Calculated properties

With DFT (r2SCAN), we obtain for cubic double perovskite Sr2AlNbO6 an ε_s of 26. Experiment gives it a static permittivity of 18.7 (polycrystal, 90 K, capacitance bridge).

With revPBE+D3, we obtain for Ag2Mo2O7 (space group P-1, no. 2) an ε_s of 19. In experiments on Ag2Mo2O7 (P-1), the static permittivity is 13.3 (ceramic, microwave, sintered at 460 C).

Calculations on tetragonal BaO2 with BLYP yield an ε_s of 20. In experiments on it, the static permittivity is 10.7 (298 K, at 2 MHz).

With HSE06+D3, we obtain for cubic BaSnO3 (space group Pm-3m, no. 221) an ε_s of 18. Experimentally, it has a static permittivity of 18 (perovskite, 298 K).

With B3LYP, we obtain for ZnCr2O4 (space group Fd-3m, no. 227) an ε_s of 10.

Calculations on MgGa2S4 (space group C2/c, no. 15) with r2SCANh yield an ε_s of 9.

Calculations on green phase BaDy2CuO5 with DFT (PBEsol) yield an ε_s of 21. Experiment gives it a static permittivity of 14.9 (ceramic, at 10.56 GHz).

Calculations on MnWO4 (space group P2/c, no. 13) with PBEsol+U (remark: on the crystal relaxed again in that, with a U of 3.9 eV on Mn and 6.2 eV on W) yield an ε_s of 16. Experimentally, it has a static permittivity of 16.5 (298 K, component 33, at 5 to 500 kHz).

With B3LYP, we obtain for cadmoselite (CdSe) an ε_s of 10. As measured, it has a static permittivity of 10.6 (hexagonal, 298 K).

With DFT (r2SCAN), we obtain for Si an ε_s of 12. In the lab, it shows a static permittivity of 11.9 (diamond structure, 298 K).

Calculations on KTP-type RbTiO(AsO4) with PBE0 yield an ε_s of 15.

With PBE0, we obtain for kyawthuite (BiSbO4) an ε_s of 18. Measurements on it find a static permittivity of 19.3 (powder, microwave dielectric measurement).